DFT results

tetragonal Sr$_{10}$Co$_4$N$_9$ [P4/n]; DFT-r2SCAN (remark: the magnetic order is undecided); largest atomic moment 2.01 μB; magnetisation 0.05 T; lead of parallel spins over the best other order -7 meV per magnetic atom
orthorhombic TiCoGe [Pnma]; DFT-r2SCAN; largest atomic moment 0.91 μB; magnetisation 0.24 T; size of the spin polarisation at Fermi level 7 %; lead of parallel spins over the best other order 6 meV per magnetic atom
tetragonal Ta$_5$Fe$_5$Ru$_5$Ga$_3$Al$_2$ [P4/nmm]; DFT-r2SCAN (remark: the magnetic order is undecided); largest atomic moment 2.07 μB; magnetisation 0.02 T; size of the spin polarisation at Fermi level 9 %
orthorhombic SrRh$_3$O$_6$ [Pnma]; DFT-r2SCAN (remark: the magnetic order is undecided); largest atomic moment 0.21 μB; magnetisation 0.01 T; size of the spin polarisation at Fermi level 33 %; lead of parallel spins over the best other order 0.0 meV per magnetic atom
HgMnGe2Te2O12 [P-3]; r2SCAN+U; largest atomic moment 4.35 μB; magnetisation 0.00 T; lead of parallel spins over the best other order -1 meV per magnetic atom
hexagonal K$_2$Zn$_3$Bi$_3$ [P6$_3$/mcm]; r2SCAN+rVV10; largest atomic moment 0.03 μB; magnetisation 0.01 T; size of the spin polarisation at Fermi level 51 %
cubic Sc$_4$Co$_7$Sb$_4$ [P-43m]; DFT-r2SCAN; largest atomic moment 1.34 μB; magnetisation 0.31 T; size of the spin polarisation at Fermi level 6 %; lead of parallel spins over the best other order 23 meV per magnetic atom
orthorhombic MnSc$_3$Zr$_4$N$_8$ [C222]; DFT-r2SCAN; largest atomic moment 4.03 μB; magnetisation 0.00 T; size of the spin polarisation at Fermi level 0.00 %; lead of parallel spins over the best other order -12 meV per magnetic atom
CsTa4WSi10N20 [Amm2]; DFT-r2SCAN (remark: the magnetic order is undecided); largest atomic moment 0.16 μB; magnetisation 0.00 T; size of the spin polarisation at Fermi level 0.00 %; lead of parallel spins over the best other order -1 meV per magnetic atom
tetragonal Fe$_3$AlSb [I4/m]; DFT-r2SCAN; largest atomic moment 2.69 μB; magnetisation 1.08 T; size of the spin polarisation at Fermi level 22 %; lead of parallel spins over the best other order 65 meV per magnetic atom
trigonal Al$_2$TaSe$_4$ [P-3m1]; r2SCAN+rVV10; largest atomic moment 0.85 μB; magnetisation 0.00 T; size of the spin polarisation at Fermi level 0.00 %; lead of parallel spins over the best other order -55 meV per magnetic atom
triclinic Ni$_4$Pt$_7$ [P-1]; DFT-r2SCAN; largest atomic moment 1.07 μB; magnetisation 0.48 T; size of the spin polarisation at Fermi level 53 %; lead of parallel spins over the best other order 43 meV per magnetic atom
monoclinic Ac$_3$FeAl$_2$O$_9$ [C2/m]; r2SCAN+U; largest atomic moment 3.95 μB; magnetisation 0.00 T; lead of parallel spins over the best other order -62 meV per magnetic atom
orthorhombic TbMoSi [Pmmn]; DFT-r2SCAN (remark: 4f moments left out; the magnetic order is undecided); largest atomic moment 0.12 μB; magnetisation 0.00 T; size of the spin polarisation at Fermi level 0.00 %; lead of parallel spins over the best other order -2.9 meV per magnetic atom
trigonal Co$_3$Al$_2$Si [P-3m1]; DFT-r2SCAN; largest atomic moment 0.65 μB; magnetisation 0.26 T; size of the spin polarisation at Fermi level 55 %; lead of parallel spins over the best other order 9 meV per magnetic atom
monoclinic La$_2$Gd$_4$O$_9$ [C2/m]; DFT-r2SCAN (remark: the magnetic order is undecided); largest atomic moment 6.85 μB; lead of parallel spins over the best other order -3 meV per magnetic atom
Cr4Nb9S16 [C2]; DFT-r2SCAN (remark: the magnetic order is undecided); largest atomic moment 3.45 μB; magnetisation 0.00 T; lead of parallel spins over the best other order -194 meV per magnetic atom
monoclinic Ca$_2$FeAlO$_6$ [P2$_1$/c]; r2SCAN+U; largest atomic moment 2.69 μB; magnetisation 0.00 T; lead of parallel spins over the best other order -10 meV per magnetic atom
Cr2NbO6 [P42/mnm]; DFT-r2SCAN; largest atomic moment 2.09 μB; magnetisation 0.63 T; size of the spin polarisation at Fermi level 100 %; lead of parallel spins over the best other order 32 meV per magnetic atom
monoclinic SrFeIr$_3$In$_2$Ge$_4$ [Cm]; DFT-r2SCAN; largest atomic moment 2.11 μB; magnetisation 0.00 T; lead of parallel spins over the best other order -66 meV per magnetic atom
MnSi [P4/mmm]; DFT-r2SCAN; largest atomic moment 1.71 μB; magnetisation 0.00 T; size of the spin polarisation at Fermi level 0.00 %; lead of parallel spins over the best other order -66 meV per magnetic atom; vs experimental value: MnSi (B20, P213): saturation magnetisation = 0.205 T (bulk); MnSi (cubic B20, P213): ordered moment = 0.4 μB (for Mn, 0 K)
hexagonal Pr$_5$Si$_4$ [P6/mmm]; DFT-r2SCAN (remark: 4f moments left out); largest atomic moment 0.14 μB; magnetisation 0.05 T; size of the spin polarisation at Fermi level 6 %
GdGe₂₆Si₂₆Bi [R3m, rhombohedral]; DFT-r2SCAN; largest atomic moment 6.99 μB; magnetisation 0.00 T; lead of parallel spins over the best other order -1 meV per magnetic atom
rhombohedral Rb$_2$Ti$_3$InBi$_4$ [R-3m]; DFT-PBEsol (remark: the magnetic order is undecided); largest atomic moment 0.10 μB; magnetisation 0.01 T; size of the spin polarisation at Fermi level 33 %; lead of parallel spins over the best other order 1 meV per magnetic atom